Simulation summary

Formula  Symmetry  Case  Functional  Remark  top zone-centre optical mode [1/cm]  measured
ReIn  P6/mmm, hexagonal  at the lattice parameters of MnIn  HSE06  without LO-TO splitting  185  -
NbW3S2Se6  P3m1  -  rVV10  without LO-TO splitting  385  -
ZrGaZn2  I4/mmm  on the lattice of ZrGaAl2  HSE06  without LO-TO splitting  236  -
LiScIrSb  F-43m, cubic  -  PBEsol  without LO-TO splitting  373  -
AlZn2SbSO5  P1  -  PBEsol  without LO-TO splitting  677  -
SrAs₂O₆  C2/m, monoclinic  at the lattice parameters of SrV₂O₆  PBEsol  without LO-TO splitting  784  -
NiVF₆  R-3, rhombohedral  -  PBEsol  not the ground state; without LO-TO splitting  564  -
Ni₈SnGe  C2/m, monoclinic  at the lattice parameters of Pd₈SnGe  MACE-MPA-0 (machine-learned potential)  without LO-TO splitting  208  -
K2TlVSe4  I-42m  at 0.5 GPa  r2SCAN  without LO-TO splitting  376  -
MgHg₃SSe₂Te  Cm, monoclinic  -2.4% (100) biaxial strain  r2SCAN  without LO-TO splitting  351  -
LiRhF₄  Cmmm, orthorhombic  -  r2SCAN  without LO-TO splitting  571  -
Ag₂HgPbS₂TeSe  P1, triclinic  -  PBEsol  without LO-TO splitting  262  -
ZrTiPd  P4/nmm  -  HSE06  without LO-TO splitting  300  -
CsI₂  C2/m, monoclinic  -  PBEsol  without LO-TO splitting  159  -
wurtzite-derived MgGeN₂  -  -  r2SCAN  without LO-TO splitting  794  -
AgIn₂PSe₂  I-4m2, tetragonal  -1% (001) biaxial strain  PBEsol  without LO-TO splitting  311  -
NaBiTi₂O₆  R3, rhombohedral  at the lattice parameters of NaBiHf₂O₆  SevenNet-0 (machine-learned potential)  without LO-TO splitting  735  -
monoclinic BaBiO₃  C2/m, monoclinic  +2% (001) biaxial strain  r2SCAN  without LO-TO splitting  496  unstrained BaBiO3 (breathing-distorted perovskite, C2/m): highest zone-centre phonon = 565 cm⁻¹ (Raman scattering)
CoBiS  Pmn2₁, orthorhombic  -  HSE06  without LO-TO splitting  341  -
LaSbO4  I41/a  -  r²SCAN+D3(BJ)  without LO-TO splitting  743  -
CaScCu₂Pb₂  P-3m1, trigonal  ε_biax = +1.5% in the (0001) plane, all other strains zero  PBEsol  without LO-TO splitting  208  -
SrPdO₃  P6₃22, hexagonal  -  r²SCAN+D3(BJ)  without LO-TO splitting  621  -
Ti3Cu  Pm-3n  on the lattice of Ti3Au  PBEsol  without LO-TO splitting  286  -
LaHfN₂  R-3m, rhombohedral  -  HSE06  without LO-TO splitting  576  -
LiLuPtSn  F-43m, cubic  -  SG4  without LO-TO splitting  347  -
HgZn₃Se₄  R3m, rhombohedral  -  PBEsol  without LO-TO splitting  231  -
KRhSe₂  R3m, rhombohedral  ε_biax = +3% in the (0001) plane, all other strains zero  r2SCAN  without LO-TO splitting  224  -
AuCOBr  Pmmn, orthorhombic  -  PET-OMAD-S+D3(BJ) (machine-learned potential)  doubtful: it relaxed to a cell whose proportions differ from the given one's by over 8%; without LO-TO splitting  2131  -
KNaCdTe₂  I-4m2, tetragonal  -  LDA  without LO-TO splitting  218  -
MnCo  Pmma, orthorhombic  external pressure of 2 GPa  r2SCAN  without LO-TO splitting  327  -
SrLa₂S₂H₄  I4/mmm, tetragonal  -  PBEsol+D3(BJ)+SOC  without LO-TO splitting  1057  -
CaOF  C2/m, monoclinic  -  SevenNet-0 (machine-learned potential)  without LO-TO splitting  752  -